{"formula": "Si₃As₄", "sg": "Fd3̄m, #227", "xc": "DFT-r2SCAN", "average volume per atom [A^3/atom]": 20}
{"formula": "RbLiTeBr₆", "sg": "P312, #149", "xc": "HISS", "CBM effective mass [m_e]": 1.52}
{"formula": "TlSe-type KInS2", "sg": "I4/mcm", "xc": "DFT-PBEsol", "bulk elastic modulus [GPa]": 27}
{"formula": "Co₂Al₂SnSi (cobalt aluminum tin silicide)", "sg": "Imma, #74", "xc": "DFT-PBEsol", "aggregate compressional wave velocity VP [km s⁻¹]": 6.014, "isotropic aggregate VS [km s⁻¹]": 3.358, "elastic-constant Debye temperature TD [K]": 454.1}
{"formula": "NaLiCd₃O₄ (sodium lithium cadmium oxide)", "sg": "Cm, #8", "xc": "MACE-MPA-0 (machine-learned potential)", "shear modulus (VRH average) [GPa]": 19.11, "Hill-averaged Young's modulus [GPa]": 51.63, "Poisson's ratio (Voigt–Reuss–Hill average)": 0.351, "aggregate compressional wave velocity VP [km s⁻¹]": 3.945, "isotropic aggregate VS [km s⁻¹]": 1.891, "elastic-constant Debye temperature TD [K]": 257.3}
{"formula": "indium antimonide", "case": "-1.2% uniaxial strain along [001]", "xc": "BEEF-vdW", "average volume per atom [A^3/atom]": 37, "expt.": "unstrained InSb (F-43m): volume 34.12 Å³/atom (diffraction)"}
{"formula": "intermetallic Sc₂PdCu", "sg": "P4/mmm, #123", "xc": "MGGAC", "theoretical band gap [eV]": 0.0}
{"formula": "intermetallic ScRhZn₂", "sg": "I4/mmm, #139", "xc": "DFT-HSE06", "remark": "doubtful: it includes the strain energy of another functional's geometry", "formation enthalpy [eV atom⁻¹]": -0.7}
{"formula": "intermetallic Ta₂WMo", "sg": "F4̄3m, #216", "xc": "EAM (force field)", "remark": "without LO-TO splitting", "top zone-centre optical mode [cm-1]": 197}
{"formula": "BaCuZnGa2", "sg": "I-4m2", "case": "on the lattice of BaAuZnGa2", "xc": "r2SCAN+SOC", "electronic density of states near the Fermi level (within about 0.2 eV) [states/eV per atom]": 0.592}
{"formula": "MgCd₂HgS₂Se₂", "sg": "Pm, #6", "xc": "DFT-r2SCAN", "formation enthalpy [eV atom⁻¹]": -0.8}
{"formula": "InGaSe₂ (indium gallium selenide)", "sg": "P3m1, #156", "case": "+3% shear strain between [11-20] and [0001]", "xc": "DFT (LDA)", "theoretical band gap [eV]": 0.3}
{"formula": "Pt5Sn", "sg": "C2/m", "xc": "DFT-HSE06", "average volume per atom [A^3/atom]": 16}
{"formula": "LaPtAs (lanthanum platinum arsenide)", "sg": "I4₁md, #109", "case": "-1.5% biaxial strain in the (110) plane", "xc": "DFT-r2SCAN", "electronic density of states near the Fermi level (within about 0.2 eV) [states/eV per atom]": 0.413, "elastic strain energy [meV atom⁻¹]": 6.117, "average in-plane normal stress (+ tensile, − compressive) [GPa]": -2.934}
{"formula": "LiAgCl₂ (lithium silver chloride)", "sg": "P4̄m2, #115", "xc": "DFT-PBEsol", "elastic-constant Debye temperature TD [K]": 142.3}
{"formula": "PdAl2", "sg": "Fm-3m", "xc": "DFT-HSE06", "electronic density of states near the Fermi level (within about 0.2 eV) [states/eV per atom]": 0.330, "average electron speed at the Fermi level [10⁵ m/s]": 12.41}